{"formula": "F6 Li1 Sr1 Ti1", "sg": "Cc, No. 9", "xc": "r²SCAN+U shifted to the HSE06 gap", "static refractive index n(0)": 1.46, "clamped-ion dielectric permittivity ε(∞)": 2.12, "real part of the complex refractive index at 589 nm": 1.47, "static electronic birefringence": 0.006, "birefringence at 589 nm": 0.006, "Abbe number V_d": 79}
{"formula": "Ac1 Mg1 O6 Tc1", "sg": "P312, No. 149", "xc": "r²SCAN shifted to the HSE06 gap", "static refractive index n(0)": 2.41, "clamped-ion dielectric permittivity ε(∞)": 5.79, "real part of the complex refractive index at 589 nm": 2.67, "static electronic birefringence": 0.057, "birefringence at 589 nm": 0.093, "photon energy hν at the 1 per micron onset of direct absorption [eV]": 2.76}
{"formula": "CmS₂Br₂", "sg": "C2/m, No. 12", "xc": "r²SCAN+rVV10 shifted to the HSE06 gap", "static refractive index n(0)": 2.04, "clamped-ion dielectric permittivity ε(∞)": 4.18, "real part of the complex refractive index at 589 nm": 2.18, "static electronic birefringence": 0.160, "birefringence at 589 nm": 0.203, "photon energy hν at the 1 per micron onset of direct absorption [eV]": 2.29}
{"formula": "PbHgMn2Cl8", "sg": "P2/m", "xc": "r²SCAN+U+rVV10 shifted to the HSE06 gap", "static refractive index n(0)": 1.98, "clamped-ion dielectric permittivity ε(∞)": 3.91, "real part of the complex refractive index at 589 nm": 2.04, "static electronic birefringence": 0.029, "birefringence at 589 nm": 0.030, "Abbe number V_d": 20}
{"formula": "Ba1 Ca1 Cr1 F7", "sg": "P2/c, No. 13", "xc": "r²SCAN+U shifted to the HSE06 gap", "static refractive index n(0)": 1.53, "clamped-ion dielectric permittivity ε(∞)": 2.33, "real part of the complex refractive index at 589 nm": 1.54, "static electronic birefringence": 0.015, "birefringence at 589 nm": 0.015, "Abbe number V_d": 84}
{"formula": "Bi1 In1 Te3", "sg": "P2₁/m, No. 11", "xc": "r²SCAN+rVV10 shifted to the HSE06 gap", "static refractive index n(0)": 3.45, "clamped-ion dielectric permittivity ε(∞)": 11.9, "real part of the complex refractive index at 589 nm": 4.06, "static electronic birefringence": 0.637, "birefringence at 589 nm": 0.317, "photon energy hν at the 1 per micron onset of direct absorption [eV]": 1.13}
{"formula": "GeSi2H", "sg": "P-3m1", "xc": "r²SCAN+rVV10 shifted to the HSE06 gap", "static refractive index n(0)": 2.99, "clamped-ion dielectric permittivity ε(∞)": 8.92, "real part of the complex refractive index at 589 nm": 3.30, "static electronic birefringence": 0.340, "birefringence at 589 nm": 0.462, "photon energy hν at the 1 per micron onset of direct absorption [eV]": 1.46}
{"formula": "matlockite-type barium bromide fluoride", "xc": "r²SCAN+rVV10 shifted to the HSE06 gap", "static refractive index n(0)": 1.77, "clamped-ion dielectric permittivity ε(∞)": 3.14, "real part of the complex refractive index at 589 nm": 1.80, "static electronic birefringence": 0.015, "birefringence at 589 nm": 0.016, "Abbe number V_d": 45, "observed": "refractive index 1.738 (powder, at 589 nm, in the basal plane, grain immersion in white light)"}
{"formula": "C₁₂H₂₀N₁₂Na₂NiO₁₈", "sg": "P1̄, No. 2", "xc": "r²SCAN+rVV10 shifted to the HSE06 gap", "static refractive index n(0)": 1.61, "clamped-ion dielectric permittivity ε(∞)": 2.59, "real part of the complex refractive index at 589 nm": 1.63, "static electronic birefringence": 0.262, "birefringence at 589 nm": 0.273, "Abbe number V_d": 63}
{"formula": "C₁₀H₁₆Cl₃N₅Os", "sg": "C2/c, No. 15", "xc": "r²SCAN+rVV10 shifted to the HSE06 gap", "static refractive index n(0)": 1.79, "clamped-ion dielectric permittivity ε(∞)": 3.22, "real part of the complex refractive index at 589 nm": 1.84, "static electronic birefringence": 0.091, "birefringence at 589 nm": 0.103, "Abbe number V_d": 24}
{"formula": "Fe2 I8 Pb1", "sg": "C2/m, No. 12", "xc": "r²SCAN+U+rVV10 shifted to the HSE06 gap", "static refractive index n(0)": 2.28, "clamped-ion dielectric permittivity ε(∞)": 5.22, "real part of the complex refractive index at 589 nm": 2.81, "static electronic birefringence": 0.188, "birefringence at 589 nm": 0.594, "photon energy hν at the 1 per micron onset of direct absorption [eV]": 2.11}
{"formula": "Ag1 In1 Mn2 Te4", "sg": "I4̄2m, No. 121", "xc": "r²SCAN+rVV10 shifted to the HSE06 gap", "static refractive index n(0)": 2.76, "clamped-ion dielectric permittivity ε(∞)": 7.60, "real part of the complex refractive index at 589 nm": 3.31, "static electronic birefringence": 0.011, "birefringence at 589 nm": 0.024, "photon energy hν at the 1 per micron onset of direct absorption [eV]": 2.16}
{"formula": "Ag2 Ba2 F2 Se1 Te1", "sg": "P4mm, No. 99", "xc": "r²SCAN shifted to the HSE06 gap", "static refractive index n(0)": 2.36, "clamped-ion dielectric permittivity ε(∞)": 5.59, "real part of the complex refractive index at 589 nm": 2.56, "static electronic birefringence": 0.048, "birefringence at 589 nm": 0.112, "photon energy hν at the 1 per micron onset of direct absorption [eV]": 2.29}
{"formula": "As2 Cu2 Mn1 O8", "sg": "P1̄, No. 2", "xc": "r²SCAN+U shifted to the HSE06 gap", "static refractive index n(0)": 1.97, "clamped-ion dielectric permittivity ε(∞)": 3.88, "real part of the complex refractive index at 589 nm": 2.10, "static electronic birefringence": 0.083, "birefringence at 589 nm": 0.127, "Abbe number V_d": 5.3}
{"formula": "O7 Rb2 Sr1 U2", "sg": "I4/mmm, No. 139", "xc": "r²SCAN+U shifted to the HSE06 gap", "static refractive index n(0)": 1.90, "clamped-ion dielectric permittivity ε(∞)": 3.59, "real part of the complex refractive index at 589 nm": 1.93, "static electronic birefringence": 0.068, "birefringence at 589 nm": 0.070, "Abbe number V_d": 33}
{"formula": "schafarzikite-type NiSb₂O₄", "xc": "r²SCAN+U shifted to the HSE06 gap", "static refractive index n(0)": 2.14, "clamped-ion dielectric permittivity ε(∞)": 4.57, "real part of the complex refractive index at 589 nm": 2.22, "static electronic birefringence": 0.038, "birefringence at 589 nm": 0.049, "Abbe number V_d": 18}